First-principles data

compound  space group  case  theory  remark  result  measured
lead cadmium sulfide (PbCd₄S₅)  C2/m  (010)-oriented surface, film thickness 7.8 Å  PBE0@PBE  -  calculated band gap 2.29 eV  -
C54 TiGe2  Fddd  (001) surface, 6.6 Å film  r2SCAN  -  density of states within about 0.2 eV of the Fermi level 0.998 states/eV per atom  -
(010) PbCl2-type BaCl₂ surface  -  film thickness 9.4 Å  r2SCAN  -  ionization potential 7.01 eV  -
ordered Cs₀.₅Rb₀.₅Cl  P4/mmm  -  PBE+D3(BJ)  -  mean electron mass 0.42 electron masses  -
Pd₂Au intermetallic  Cmcm  (001)-oriented surface, film thickness 7.9 Å  PBEsol  -  work function 5.36 eV  -
ruthenium platinum nickel silicide (RuPtNi₂Si₄)  Pm  -  LDA  -  density of states within about 0.4 eV of the Fermi level 0.322 states/eV per atom  -
sellaite (MgF₂)  -  (001)-oriented surface, film thickness 6.2 Å  HSE06@PBE  -  electron affinity 1.82 eV  -
SnSi₅Ge₆  Cm  neutral Ge vacancy (site 4 of 6), cell size N_atoms = 36  WC  -  net spin moment of the cell 0.034 μB; largest spin moment on one atom 0.014 μB  -
B2 RhIn  -  -  MACE-MPA-0 (machine-learned potential)  -  volume 17.0 Å³ per atom  volume 16.32 Å³/atom (diffraction)
HfNCl  R-3m  neutral Cl vacancy, 24-atom cell  PBE+D3(BJ)  doubtful  net spin moment of the cell 0.248 μB; largest spin moment on one atom 0.036 μB  -
ordered AlP₀.₅As₀.₅  P3m1  -  GFN1-xTB (tight binding)  -  volume 21.4 Å³ per atom  -
ZrN  P63/mmc  (10-10) surface, 8.2 Å film  PBE  -  density of states within about 0.2 eV of the Fermi level 0.377 states/eV per atom  -
ZrGe₂Si₃O₁₂  P1  -  r2SCAN  -  density 3.383 g/cm³; mean distance to the nearest neighbour 1.662 Å; lattice constant a 5.140 Å; lattice constant b 5.623 Å; lattice constant c 8.732 Å; mean distance from Ge to its 4 nearest neighbours 1.742 Å  -
Li₆VBr₇Cl  I4mm  -  r2SCAN  -  density 3.586 g/cm³; mean distance to the nearest neighbour 2.646 Å; lattice constant a 7.638 Å; lattice constant c 10.91 Å; mean distance from Cl to its 5 nearest neighbours 2.628 Å; mean distance from Br to its 5 nearest neighbours 2.707 Å  -
Co₂PtNiAl₄ intermetallic  P4/mmm  (110)-oriented surface, film thickness 6.0 Å  PBEsol  -  mean distance to the nearest neighbour 2.455 Å; distance between the film's outermost nuclei 4.325 Å; shortest distance between two atoms 2.385 Å  -
BaSO₃  P2₁/m  -  PBEsol  -  volume 15.9 Å³ per atom  -
breithauptite (NiSb)  P6₃/mmc  (101̄0)-oriented surface, film thickness 3.4 Å  PET-OMat-S (machine-learned potential)  -  surface energy 0.82 J/m²  -
GeSb₂SeTe₃  R3m  -  r2SCAN  doubtful: it includes the strain energy of another functional's geometry  energy of formation -0.13 eV per atom  -
ordered GeS₀.₅Se₀.₂₅Te₀.₂₅  -  neutral antisite Ge on the Te sublattice in a sheet, cell size N_atoms = 32  PBEsol  -  work function 4.47 eV  -
ordered MoSe₁.₂₅S₀.₇₅  Cm  two-dimensional (2D) nanosheet, 2L  r2SCAN+D3(BJ)  doubtful  electron affinity 4.01 eV  -
Ti₃TaAl₈ intermetallic  Cm  -  r2SCAN  doubtful: it includes the strain energy of another functional's geometry  energy of formation -0.44 eV per atom  -
ordered Ge₀.₇₅Si₀.₂₅  R3̄m  neutral Ge vacancy (site 2 of 3), +1% biaxial strain in the (0001) plane (cubic {111}), 32-atom supercell, Ge-rich conditions  LDA  doubtful  defect formation energy 2.44 eV  -
TiNiSi2  Pmmn  (001) surface, 14.5 Å film  PBEsol  -  surface energy 1.39 J/m²  -
rutile GeO₂  P4₂/mnm  Fe atom occupying a Ge lattice site, 25% Fe-doped  PBEsol  -  lattice constant a 4.385 Å; lattice constant c 2.890 Å; mean distance from the doped site to its 6 nearest neighbours 1.869 Å; change in volume per atom -1.735 %  -